When NaCl (Fm-3m) is measured, the static permittivity is 5.9. With r2SCAN+D4, we obtain for NaCl a static k value of 5.4.
When ZnSe (F-43m) is measured, the static permittivity is 9.2 (300 K). With HSE06+D3, we obtain for ZnSe a static k value of 8.7.
In experiments on Bi2Mo3O12 (P21/c), the static permittivity is 19 (ceramic, at microwave frequency). Calculations on Bi2Mo3O12 (P21/c) with B3LYP yield a static k value of 21.3.
Experiment gives Li2GeO3 (Cmc21) a static permittivity of 6.36 (powder, Hakki-Coleman microwave resonator). With DFT-LDA, we obtain for Li2GeO3 (Cmc21) a static k value of 6.6.
As measured, Bi2Mo2O9 (P21/c) has a static permittivity of 38 (ceramic, at microwave frequency). Calculations on β-Bi2Mo2O9 with r2SCAN+rVV10 yield a static k value of 30.7.
Experimentally, ZnSnP2 (I-42d) has a static permittivity of 10 (chalcopyrite, 300 K). Calculations on chalcopyrite ZnSnP2 (I-42d) with B3LYP yield a static k value of 12.6.
In experiments on SrMoO4 (I41/a), the static permittivity is 9.49 (ceramic, microwave frequency). With PBE0, we obtain for scheelite-type SrMoO4 a static k value of 9.5.
When NaI (Fm-3m) is measured, the static permittivity is 6.6 (4.2 K). Calculations on NaI (Fm-3m) with HSE06+D3 yield a static k value of 6.2.
Experimentally, Y3Ga5O12 (Ia-3d) has a static permittivity of 11.56 (microwave dielectric ceramic). Calculations on Y3Ga5O12 (Ia-3d) with HSE06+D3 yield a static k value of 11.9.
Calculations on alpha-GeSe (Pnma) with HSE06+D3 (remark: D3 may have made this false) yield a static k value of 20.5.
In the lab, BaY2CuO5 (Pnma) shows a static permittivity of 9.4 (ceramic, at 12 GHz). With r2SCAN, with HSE06's ε∞, we obtain for Y-211 (BaY2CuO5) a static k value of 17.6.
In experiments on MnFe2O4 (Fd-3m), the static permittivity is 15 (jacobsite, mineral, radio to microwave frequency). With HSEsol, we obtain for spinel MnFe2O4 (Fd-3m) a static k value of 17.6.
Measurements on CaF2 (Fm-3m) find a static permittivity of 6.8 (at 100 kHz). Calculations on CaF2 (Fm-3m) with RPBE yield a static k value of 10.2.
Experiment gives BaF2 (Fm-3m) a static permittivity of 7.36 (at 300 K, by the method of substitution, on single crystals). Calculations on cubic BaF2 (Fm-3m) with DFT-LDA yield a static k value of 7.7.
In experiments on SmScO3 (Pnma), the static permittivity is 24 (capacitance at room temperature). With PBE0, we obtain for SmScO3 (Pnma) a static k value of 23.2.
Calculations on CdCl2-type CoCl2 with PBE+U yield a static k value of 5.2.